DFT results

- CrTiNbN3 (P3m1), +1% biaxial strain in the (11-20) plane: DFT (PBEsol) cell parameter a 3.023 Å, c lattice constant 7.296 Å, density ρ 6.809 g/cm^3, mean nearest-neighbor separation 2.089 Å, minimum first-shell coordination distance d_min of N 2.054 Å, longest N–X distance (X = first-shell neighbor) 2.206 Å
- AgCuAl3 (R3m): EAM (force field) C44 31.06 GPa, Poisson's ratio νH in the Hill approximation 0.351, aggregate compressional wave velocity VP 5.253 km s⁻¹, shear sound speed (polycrystalline) 2.516 km s⁻¹, Debye temperature from elastic constants 335.4 K
- Ni3CoGe4 (R3): BLYP electronic density of states near the Fermi level (within about 0.2 eV) 0.554 states/eV per atom
- wurtzite LiF (P63mc): DFT (PBEsol) computed smallest direct gap 7.589 eV [measured: LiF (Fm-3m): band gap 13.6 eV (direct)]
- InAu (P3m1), under biaxial strain of -3% in the (0001) plane: PW91 electronic density of states near the Fermi level (within about 0.4 eV) 0.338 states/eV per atom
- B2 cesium chloride, under biaxial strain of -0.75% in the (001) plane: DFT (PBEsol) (remark: without LO-TO splitting) ω_max(Γ) 97 cm⁻¹ [measured: CsCl (Pm-3m): highest zone-centre phonon 101 cm⁻¹ (film, far-infrared transmission)]
- PbSnSSe (Pm), -2% biaxial strain in the (001) plane: GLLB-SC average electron effective mass 0.26 mₑ
- PdNi3Mn4 (Im-3m), under biaxial strain of +1% in the (111) plane: DFT (LDA) cell volume per atom 11.9 Å³ per atom
- Pt2Pd3Ge2Sn3 (P3m1): PET-OMat-S (machine-learned potential) polycrystalline shear modulus in the Voigt-Reuss-Hill approximation 5.79 GPa, Hill Young's modulus EH 16.97 GPa, C11 85.83 GPa, C12 83.71 GPa, C13 74.24 GPa, C33 92.55 GPa
- zinc selenate (ZnSeO4) (P2/c): DFT (PBE) cell volume per atom 10.6 Å³ per atom
- Ti4Al2CN (P-3m1), -0.5% biaxial strain in the (0001) plane: DFT (PBEsol) cell volume per atom 13.1 Å³ per atom
- wurtzite ZnO (P63mc): DFT (PBEsol) (remark: doubtful) total (electronic + ionic) dielectric constant 10.7 [measured: static permittivity 8.33]
- Sn2RbTlI6 (P4/mmm): PET-OMat-S (machine-learned potential) enthalpy of formation -0.81 eV atom⁻¹
- ZrHf4S2Se8 (P-3m1): DFT (PBE) (remark: doubtful: it includes the strain energy of another functional's geometry) enthalpy of formation -1.38 eV atom⁻¹
- CuAlSn (I4mm): r2SCAN+D3(BJ) electronic density of states near the Fermi level (within about 0.2 eV) 0.355 states/eV per atom, average Fermi velocity 12.31 10⁵ m/s
- FeNi (R-3m), under biaxial strain of +0.5% in the (0001) plane: DFT (r2SCAN) net magnetic moment μ 1.74 μB per atom [measured: unstrained Fe0.5Ni0.5 (alloy, Fm-3m): saturation moment per atom 1.56 μB (single crystal, 300 K, disordered, volume magnetization)]
- Mg2SnSiO6 (Cc): MACE-MPA-0 (machine-learned potential) bulk modulus K 83 GPa
- TaNbC2 (P3m1): DFT (PBE) cell volume per atom 11.3 Å³ per atom
- rutile tungsten dioxide, under biaxial strain of -2.4% in the (001) plane: DFT (PBEsol) energy relative to the unstrained structure 28.34 meV atom⁻¹, average in-plane normal stress (+ tensile, − compressive) -16.89 GPa
- LuScO3 (R3): DFT (PBEsol) (remark: doubtful: it includes the strain energy of another functional's geometry) relative energy vs. R32 ordering -10.69 meV atom⁻¹
- high quartz (silicon dioxide), under biaxial strain of -2.4% in the (10-10) plane: PET-OMat-S (machine-learned potential) energy relative to the unstrained structure 10.54 meV atom⁻¹, average in-plane normal stress (+ tensile, − compressive) -4.966 GPa
- dyscrasite (Ag3Sb) (Pmm2), under biaxial strain of -2% in the (100) plane: DFT (PBE) cell volume per atom 20.0 Å³ per atom [measured: unstrained Ag3Sb (Pmm2): volume 18.69 Å³/atom (diffraction)]
- ScAlYLaO6 (R3): DFT (PBE) hole conductivity effective mass (directional harmonic mean) 1.923 mₑ, polycrystalline shear modulus in the Voigt-Reuss-Hill approximation 61.03 GPa, Hill Young's modulus EH 156.9 GPa, C11 241.6 GPa, C12 98.71 GPa
- SrMnBi2 (I-4m2), +1.5% uniaxial strain along [110]: DFT (r2SCAN) largest local magnetic moment (spin contribution) 4.099 Bohr magnetons [measured: unstrained SrMnBi2 (I4/mmm): ordered moment 3.75 μB (single crystal, for Mn, 10 K, single-crystal neutron diffraction)]
- Cd2BiTaO6 (R-3): HSE06@PBE computed smallest direct gap 3.116 eV
- zinc blende silver(I) chloride: DFT (PBEsol) computed bandgap 1.04 eV [measured: AgCl (Fm-3m): band gap 3.2 eV (298 K)]
- HfWO5 (Cm): DFT (PBEsol) (remark: doubtful) hole conductivity effective mass (directional harmonic mean) 1.326 mₑ
- cubic BaTiO3 (Pm-3m): DFT (PBEsol) (remark: doubtful) hole conductivity effective mass (directional harmonic mean) 1.142 mₑ
- C15 Co2Hf (Fd-3m), alternating spin-up and spin-down (001) planes: DFT (PBE) density ρ 12.25 g/cm^3, mean nearest-neighbor separation 2.561 Å
- ordered W0.5Mo0.5Se2 (Pmmn), under biaxial strain of +1% in the (010) plane: PET-OMat-S+D3(BJ) (machine-learned potential) cell volume per atom 20.2 Å³ per atom
- cobalt(II) selenide (CoSe) (P6_3/mmc), uniaxial strain ε = +1.5% along [0001]: DFT (PBEsol) (remark: doubtful) average Fermi velocity 3.129 10⁵ m/s
- ZnK6Te4 (P6_3mc), under biaxial strain of +1% in the (0001) plane: DFT (PBE) perpendicular strain ε⊥ along the (0001) normal -1.096 %